Simulation summary

Calculations on Hf2Ir2CoNiAl2 (space group P-4m2) with DFT (r2SCAN) yield a lattice constant a of 4.380 Å and a lattice constant c of 6.194 Å.
Calculations on substitutional Hf on the Ti site (site 2 of 3) in intermetallic Ti₅Ru₆Zn (space group C2/m) (on 1 of 10 sublattice sites) with DFT-PBEsol yield a lattice constant a of 7.494 Å, a lattice constant b of 12.86 Å, a lattice constant c of 4.305 Å, a mean distance from the doped site to its 14 nearest neighbours of 2.847 Å and a change in volume per atom of 1.508 %.
With DFT-PBEsol, we obtain for Sc substituting for Ag in AgInSe2 (space group R-3m) (14.3% Sc) a lattice constant a of 3.951 Å, a lattice constant c of 19.44 Å, a mean distance from the doped site to its 6 nearest neighbours of 2.732 Å and a change in volume per atom of 1.141 %.
Calculations on In substituting for Al (site 2 of 4) in Al4NP2As (space group Pmm2) (1 in 16) with DFT (r2SCAN) yield a lattice constant a of 3.745 Å, a lattice constant b of 3.746 Å, a lattice constant c of 10.32 Å, a mean distance from the doped site to its 4 nearest neighbours of 2.513 Å and a change in volume per atom of 1.386 %.
With hybrid DFT (HSE06), we obtain for substitutional Ca on the Mg site in geikielite (MgTiO₃) (space group R3̄) (on 1 of 14 sublattice sites) a lattice constant a of 5.063 Å, a lattice constant c of 13.94 Å, a mean distance from the doped site to its 6 nearest neighbours of 2.264 Å and a change in volume per atom of 1.309 %.
Calculations on substitutional Te on the S site (site 5 of 6) in molybdenum tin sulfide (Mo₂SnS₆) (space group P3m1) (on 1 of 24 sublattice sites) with r²SCAN+D3(BJ) yield a lattice constant a of 3.323 Å, a lattice constant c of 18.57 Å, a mean distance from the doped site to its 3 nearest neighbours of 2.715 Å and a change in volume per atom of 1.954 %.
Calculations on Sc substituting for Ti (next to 4 Co, 4 Mo and 6 Ti) in Ti4MoCo3 (space group P4/mmm) (1 in 16) with DFT (r2SCAN) yield a lattice constant a of 3.039 Å, a lattice constant c of 11.89 Å, a mean distance from the doped site to its 14 nearest neighbours of 2.858 Å and a change in volume per atom of 0.915 %.
Calculations on CsNa2Bi (space group R-3m) with DFT (r2SCAN) yield a lattice constant a of 5.457 Å and a lattice constant c of 19.16 Å.
Calculations on substitutional Zr on the Hf site in C2 Hf1 N3 Ti4 (space group I4mm) (on 1 of 5 sublattice sites) with DFT (r2SCAN) yield a lattice constant a of 3.072 Å, a lattice constant c of 21.80 Å, a mean distance from the doped site to its 6 nearest neighbours of 2.217 Å and a change in volume per atom of 0.210 %.
With DFT (r2SCAN), we obtain for Pb5 S4 Se4 Sn2 Tl1 (space group P1̄) (distant pair) a lattice constant a of 9.496 Å, a lattice constant b of 9.486 Å, a lattice constant c of 11.37 Å and a shortest distance between the two Tl atoms of 7.308 Å.
Calculations on hafnium chromium silicide (Hf₂Cr₃Si) (space group P6₃/mmc) with DFT (r2SCAN) yield a lattice constant a of 4.955 Å and a lattice constant c of 8.243 Å.
With DFT (r2SCAN), we obtain for orthorhombic KCNS a lattice constant a of 6.693 Å, a lattice constant b of 6.657 Å and a lattice constant c of 7.500 Å. Experiment gives it a = 6.66, b = 6.635, c = 7.58 Å (diffraction, on the paper's own axes).
With DFT-PBEsol, we obtain for a (101̄1)-cut slab of chromium rhodium carbide (Cr₂Rh₂C) (approximately 9 Å thick, indexed in the unit cell of the ordered structure) a lattice constant a of 2.709 Å, a lattice constant b of 17.35 Å, a mean distance to the nearest neighbour of 2.173 Å and a height between the outermost atoms of 8.431 Å.
With DFT (r2SCAN), we obtain for K substituting for Cs in Cs2NbClI5 (space group I4mm) (12.5% K) a lattice constant a of 8.283 Å, a lattice constant c of 11.13 Å, a mean distance from the doped site to its 12 nearest neighbours of 4.037 Å and a change in volume per atom of -0.864 %.
With hybrid DFT (HSE06), we obtain for substitutional P on the Ga site (6-fold site) in calcium gallium oxide (Ca₂Ga₂O₅) (space group Ima2) (on 1 of 8 sublattice sites) a lattice constant a of 14.46 Å, a lattice constant b of 5.669 Å, a lattice constant c of 5.460 Å, a mean distance from the doped site to its 6 nearest neighbours of 2.160 Å and a change in volume per atom of 2.686 %.
Calculations on intermetallic Mg₆GaSn (space group P4/mmm) with DFT (r2SCAN) yield a lattice constant a of 4.398 Å and a lattice constant c of 8.732 Å.
Calculations on Cr1 Mo2 S2 Se4 (space group P3m1) with r²SCAN+rVV10 (remark: not the ground state; doubtful) yield a lattice constant a of 3.224 Å and a lattice constant c of 19.72 Å.
Calculations on Pb substituting for Bi in Sr3Pd4Bi2Sb2 (space group P-3m1) (1 in 8) with DFT (r2SCAN) yield a lattice constant a of 4.788 Å, a lattice constant c of 14.25 Å, a mean distance from the doped site to its 4 nearest neighbours of 2.886 Å and a change in volume per atom of -0.010 %.
Calculations on intermetallic Co₄Ni₃Ag (space group P4̄m2) with DFT (r2SCAN) yield a lattice constant a of 3.620 Å and a lattice constant c of 7.001 Å.
With DFT (r2SCAN), we obtain for substitutional Ga on the Au site (14-fold site) in intermetallic Ca₃ScAu₄ (space group P4/mmm) (on 1 of 16 sublattice sites) (remark: doubtful: the k-mesh, or the interpolation on it, may be too coarse) a lattice constant a of 3.522 Å and a lattice constant c of 14.43 Å.
With DFT (r2SCAN), we obtain for Ge2 La2 N1 Sc2 (space group I4/mmm) a lattice constant a of 4.401 Å and a lattice constant c of 16.01 Å.
Calculations on ScCoFeGe2 (space group I-4m2) with DFT-PBEsol yield a lattice constant a of 3.856 Å, a lattice constant c of 9.725 Å, a density of 7.004 g/cm³, a mean distance to the nearest neighbour of 2.417 Å and a shortest distance between two atoms of 2.274 Å.
With DFT-PBEsol, we obtain for CoPtNi6 (space group P4/mmm) a lattice constant a of 3.545 Å and a lattice constant c of 7.033 Å.
With DFT (r2SCAN), we obtain for substitutional Ti on the vanadium site (site 1 of 2) in tantalum niobium vanadium nitride (Ta₂NbV₂N₅) (space group P3m1) (on 1 of 8 sublattice sites) a lattice constant a of 2.882 Å, a lattice constant c of 13.92 Å, a mean distance from the doped site to its 6 nearest neighbours of 2.136 Å and a change in volume per atom of 0.560 %.
Calculations on MgAl₂O₄ spinel with hybrid DFT (HSE06) yield a lattice constant a of 8.077 Å. Experiment gives MgAl2O4 (Fd-3m) a = 8.084 Å (spinel).
Calculations on substitutional As on the O site in cubic ReO₃ (space group Pm3̄m) (on 1 of 24 sublattice sites) with DFT (r2SCAN) yield a lattice constant a of 3.740 Å, a mean distance from the doped site to its 2 nearest neighbours of 2.231 Å and a change in volume per atom of -0.533 %.
With DFT (r2SCAN), we obtain for hafnium zirconium titanium nitride (HfZr₂TiN₄) (space group P4mm) a lattice constant a of 3.185 Å and a lattice constant c of 8.989 Å.
With DFT (r2SCAN), we obtain for substitutional Si on the Al site (10-fold site) in intermetallic ScV₄Al₈ (space group I4/mmm) (on 1 of 16 sublattice sites) a lattice constant a of 8.920 Å, a lattice constant c of 5.190 Å, a mean distance from the doped site to its 10 nearest neighbours of 2.714 Å and a change in volume per atom of -1.225 %.
Calculations on Mo2Ge3 (space group C2/m) with DFT (r2SCAN) yield a lattice constant a of 13.13 Å, a lattice constant b of 3.195 Å and a lattice constant c of 9.549 Å.
With DFT (r2SCAN), we obtain for substitutional C on the P site in barium vanadium phosphide (BaV₂P₂) (space group I4/mmm) (on 1 of 10 sublattice sites) a lattice constant a of 3.797 Å, a lattice constant c of 13.53 Å, a mean distance from the doped site to its 4 nearest neighbours of 2.022 Å and a change in volume per atom of -1.239 %.
With DFT (r2SCAN), we obtain for substitutional Ni on the Au site in vanadium gold carbide (V₄AuC₃) (space group P6₃/mmc) (12.5% Ni doping) a lattice constant a of 2.916 Å, a lattice constant c of 22.93 Å, a mean distance from the doped site to its 12 nearest neighbours of 2.838 Å and a change in volume per atom of -0.827 %.
With DFT (r2SCAN), we obtain for Ge5 Se3 Sn1 Te3 (space group Cm) a lattice constant a of 14.81 Å, a lattice constant b of 4.108 Å and a lattice constant c of 12.00 Å.